Calculations on Hg3BeS2Se2 in Fmm2, no. 42 (+2% biaxial strain in the (001) plane) with DFT-HSE06 yield a mean atomic volume of 24 Å^3/atom.
Calculations on RuMoVTa in F-43m, no. 216 with SCAN yield a mean atomic volume of 15 Å^3/atom.
With PET-MAD-S 1.6 (machine-learned potential), we obtain for Mo7NbC4 in P3m1, no. 156 a mean atomic volume of 13 Å^3/atom.
With DFT-r2SCAN, we obtain for ordered Sc0.75Al0.25N in Pm-3m, no. 221 (at 5 GPa) a mean atomic volume of 11 Å^3/atom.
With DFT (LDA), we obtain for La3Zn2 in I4/mmm a mean atomic volume of 27 Å^3/atom.
Calculations on WNbTaSi6 in P2, no. 3 with DFT-PBEsol yield a mean atomic volume of 14 Å^3/atom.
With PET-OMat-S (machine-learned potential), we obtain for Ga4HgP4Te in R3m, no. 160 (-3.6% biaxial strain in the (0001) plane) a mean atomic volume of 22 Å^3/atom.
Calculations on Ca2ZnNi2 in Immm (+0.8% biaxial strain in the (100) plane) with DFT-HSE06 yield a mean atomic volume of 20 Å^3/atom.
Calculations on AlNa3AsP in C2/m, no. 12 with DFT (LDA) yield a mean atomic volume of 22 Å^3/atom.
Calculations on La4PAsSb2 in P2/m (-0.5% uniaxial strain along [001]) with PET-OMat-S (machine-learned potential) yield a mean atomic volume of 32 Å^3/atom.
With DFT-r2SCAN, we obtain for AgCs2Cl7 in I4/mmm, no. 139 a mean atomic volume of 31 Å^3/atom.
Calculations on In2CuTi2Zr in I4/mmm, no. 139 with BEEF-vdW yield a mean atomic volume of 19 Å^3/atom.
Calculations on AlCu2Ta in Fm-3m, no. 225 with DFT-HSE06 yield a mean atomic volume of 14 Å^3/atom.
Calculations on ordered AlP0.5Sb0.5 in R3m, no. 160 (-3% biaxial strain in the (10-10) plane) with r2SCAN+rVV10 yield a mean atomic volume of 24 Å^3/atom.
With HISS, we obtain for TaNbCuAl3 in R3m (+1% uniaxial strain along [1-100]) a mean atomic volume of 15 Å^3/atom.
With DFT-HSE06, we obtain for Cs3NaSe in Pm-3m a mean atomic volume of 70 Å^3/atom.
Calculations on Sn6Au5Ni in R-3, no. 148 with r2SCAN+rVV10 yield a mean atomic volume of 22 Å^3/atom.
With DFT-r2SCAN, we obtain for Ta2AuZn in P4/mmm a mean atomic volume of 16 Å^3/atom.
With MACE-MPA-0 (machine-learned potential), we obtain for Mg2Pt2La in P4/mmm, no. 123 a mean atomic volume of 22 Å^3/atom.
Calculations on WNb3 in Pm-3n, no. 223 with r2SCAN+SOC yield a mean atomic volume of 18 Å^3/atom.
With DFT-HSE06, we obtain for Ag3Pt in Pm-3m, no. 221 (+1% biaxial strain in the (111) plane) a mean atomic volume of 17 Å^3/atom.
With MS1, we obtain for Si2CSn in Fmm2, no. 42 a mean atomic volume of 19 Å^3/atom.
With DFT-PBEsol, we obtain for chalcopyrite silver aluminum telluride (+0.8% uniaxial strain along [110]) a mean atomic volume of 30 Å^3/atom. Measurements on unstrained AgAlTe2 (I-42d) find a volume of 29.31 Å³/atom (diffraction).
Calculations on ScMo5 in C2/m (+1.5% biaxial strain in the (001) plane) with HSEsol yield a mean atomic volume of 16 Å^3/atom.